Calculations on Al3GaN2P2 (No. 156) with MS1 yield a volume per atom of 15.5 Å^3/atom. Calculations on magnesium metagermanate (MgGeO3) (No. 155) with PET-OMat-S (machine-learned potential) yield a Voigt–Reuss–Hill shear modulus of 92.18 GPa, an aggregate Young's modulus Y (VRH) of 233.9 GPa, a second-order elastic constant C11 of 294.6 GPa, a second-order elastic constant C12 of 119.0 GPa, a second-order elastic constant C13 of 92.71 GPa and a second-order elastic constant C33 of 319.8 GPa. With DFT-PBEsol, we obtain for the copper tin antimonide Cu5SnSb (No. 123) (remark: without LO-TO splitting) a top zone-centre optical mode of 204 cm-1. Calculations on Rb2K2SSe (No. 99) with DFT-PBEsol yield a one-third of the trace of the high-frequency dielectric tensor of 3.693, an optical absorption threshold at 10 per micron of 3.080 eV, an optical reflectivity at a wavelength of 589 nm of 15.87 %, an index of refraction at 589 nm of 2.323, an optical extinction coefficient at a wavelength of 589 nm of 0.047 and an index of refraction at 193 nm of 1.462. Calculations on the Ta-Ti-Mo compound Ta2TiMo3 (No. 123) with PET-OMat-S (machine-learned potential) yield a lowest ω_opt(Γ) (< 0 if imaginary) of 57.99 cm-1. With PBEsol0, we obtain for the indium manganese gallium fluoride InMnGaF6 (No. 149) (+3% biaxial (0001) strain at constant perpendicular cell length) a calculated bandgap of 5.28 eV. With DFT-PBEsol, we obtain for Mg3Au3Ge (R-3m) (remark: without LO-TO splitting) a top zone-centre optical mode of 290 cm-1. With GFN1-xTB (tight binding), we obtain for Al3In2As3P2 (No. 160) (+0.5% biaxial strain parallel to (0001)) a strain energy of 0.395 meV/atom and an average in-plane stress (tensile positive) of 0.598 GPa. Calculations on SiC2N4 (No. 224) with DFT (r2SCAN) (remark: without LO-TO splitting) yield a top zone-centre optical mode of 2459 cm-1. With DFT-PBEsol, we obtain for the cesium lithium iodide Cs2Li3I5 (No. 12) a static εr of 8.9. With AM05, we obtain for BaPbS2 (Pm) a volume per atom of 30.0 Å^3/atom. Calculations on AlN (Fm-3m) (at 15 GPa) with MEAM (force field) yield a volume per atom of 8.2 Å^3/atom. Experiment gives AlN (P63mc) at ambient pressure a volume of 10.43 Å³/atom (diffraction). Calculations on La2Al2TeSe3 (Pm) with hybrid DFT (HSE06) yield a calculated direct gap Eg,dir of 1.004 eV and a directionally averaged hole effective mass (harmonic mean) of 0.287 m0. With SevenNet-l3i5+D3(BJ) (machine-learned potential), we obtain for ScLuO2BrCl (No. 25) a B0 of 34 GPa. Calculations on In2Al5As4Sb3 (R3m) with LC-ωPBE yield a volume per atom of 25.9 Å^3/atom. With PBEsol+SOC, we obtain for the copper gold iodide Cu3AuI4 (No. 215) a directionally averaged hole effective mass (harmonic mean) of 0.191 m0.